First-principles data

## 211 MAX phase Ti2AlC
r²SCAN results
resistivity from phonons at 300 K (in the basal plane): 8.394 μΩ cm
resistivity from phonons at 300 K (along c): 32.24 μΩ cm
electron-phonon coupling constant λ: 0.162
electrons' mean free path at 300 K: 15.69 nm
measured: resistivity = 36 μΩ cm (211 MAX phase, 300 K), resistivity = 22.7 μΩ cm (ceramic)

## As1 Nb1 Si1 in P4/nmm, at p = 2 GPa
GGA-PBEsol results
remark: doubtful
resistivity from phonons at 300 K (in the basal plane): 33.55 μΩ cm
resistivity from phonons at 300 K (along c): 42.73 μΩ cm
electron-phonon coupling constant λ: 0.164
electrons' mean free path at 300 K: 14.89 nm
measured: As1 Nb1 Si1 (P4/nmm) at ambient pressure: resistivity = 410 μΩ cm (300 K)

## V2AlC MAX phase
GGA-PBEsol results
resistivity from phonons at 300 K (in the basal plane): 12.56 μΩ cm
resistivity from phonons at 300 K (along c): 47.51 μΩ cm
electron-phonon coupling constant λ: 0.263
electrons' mean free path at 300 K: 7.987 nm
measured: resistivity = 25 μΩ cm (300 K), resistivity = 25 μΩ cm (211 MAX phase, 300 K)

## Mo1 P3 Ta1 W1 in P-6
r²SCAN results
resistivity from phonons at 300 K (in the basal plane): 23.43 μΩ cm
resistivity from phonons at 300 K (along c): 16.54 μΩ cm
electron-phonon coupling constant λ: 0.237
electrons' mean free path at 300 K: 11.32 nm

## B11 TiAu in P4/nmm
GGA-PBEsol results
resistivity from phonons at 300 K (in the basal plane): 12.49 μΩ cm
resistivity from phonons at 300 K (along c): 29.81 μΩ cm
electron-phonon coupling constant λ: 0.229
electrons' mean free path at 300 K: 9.134 nm

## Nb1 W1 in P4/nmm, superlattice with a 4 + 4 repeat
GGA-PBEsol results
resistivity from phonons at 300 K (in the basal plane): 7.017 μΩ cm
resistivity from phonons at 300 K (along c): 15.75 μΩ cm
electron-phonon coupling constant λ: 0.324
electrons' mean free path at 300 K: 10.85 nm

## L12 Ni3Ge in Pm-3m, +0.8% uniaxial strain along [111]
GGA-PBEsol results
remark: doubtful
resistivity from phonons at 300 K (in the basal plane): 37.05 μΩ cm
resistivity from phonons at 300 K (along c): 38.12 μΩ cm
electron-phonon coupling constant λ: 0.103
electrons' mean free path at 300 K: 12.11 nm

## Ca1 Ni2 P2 in I4/mmm
GGA-PBEsol results
resistivity from phonons at 300 K (in the basal plane): 16.51 μΩ cm
resistivity from phonons at 300 K (along c): 8.233 μΩ cm
electron-phonon coupling constant λ: 0.251
electrons' mean free path at 300 K: 10.98 nm